{"compound": "Rh3Cu2Ag2", "space_group": "#63", "method": "PBEsol+DMFT", "computed band gap [eV]": 0.0}
{"compound": "LaRh3", "space_group": "C2/m", "system": "Pt substituting for Rh (site 3 of 3), 1 in 27", "method": "DFT-PBEsol", "density of states within about 0.4 eV of the Fermi level [states/eV per atom]": 0.978}
{"compound": "Nb4SiBi2", "system": "(100) slab, slab thickness of about 10 Å, surface indexed in the ordered cell", "method": "DFT-r2SCAN", "work function [eV]": 4.3}
{"compound": "Sc4ZrN4(1 0 1) slab", "space_group": "#87", "system": "thickness t = 11.4 Å", "method": "DFT-r2SCAN", "work function [eV]": 3.0}
{"compound": "HfZrN2", "space_group": "P-6m2", "system": "W substituting for Zr, 1 in 9", "method": "DFT-HSE06", "substitution energy [eV]": 3.7}
{"compound": "ordered Ga0.5Al0.5As0.5Sb0.5(11-20) slab", "space_group": "#160", "system": "thickness t = 10.4 Å", "method": "DFT (LDA)", "computed smallest direct gap [eV]": 0.755}
{"compound": "Y3Ag3Al8", "space_group": "#12", "system": "point defect Ge_Al (5-fold site), substitution level 1/16", "method": "BEEF-vdW", "density of states within about 0.4 eV of the Fermi level [states/eV per atom]": 0.388}
{"compound": "LaCuO3", "space_group": "#74", "method": "PBEsol+DMFT", "largest lasting moment of a d shell in the paramagnet [μB]": 0.108, "largest instantaneous moment of a d shell [μB]": 0.941}
{"compound": "BaYCu2Ge2", "space_group": "P-3m1", "method": "DFT-HSE06", "density of states within about 0.4 eV of the Fermi level [states/eV per atom]": 0.332}
{"compound": "PrFe2Si2", "space_group": "#139", "lab value": "a = 4.021, c = 10.026 Å (diffraction)", "method": "DFT-PBEsol", "lattice constant a [Å]": 3.958, "lattice constant c [Å]": 9.421, "density [g/cm³]": 6.947, "mean distance to the nearest neighbour [Å]": 2.418, "shortest distance between two atoms [Å]": 2.254}
{"compound": "TiVO4", "space_group": "#26", "system": "point defect Fe_V, substitution level 1/4", "method": "DFT-HSE06", "computed widest gap near the Fermi level [eV]": 1.961, "computed gap between filled and empty levels [eV]": 1.961, "net spin moment of the cell [μB]": 7, "largest spin moment on one atom [μB]": 4.039}
{"compound": "KPbF2Br", "space_group": "Cmcm", "method": "DFT-r2SCAN", "computed band gap [eV]": 4.6}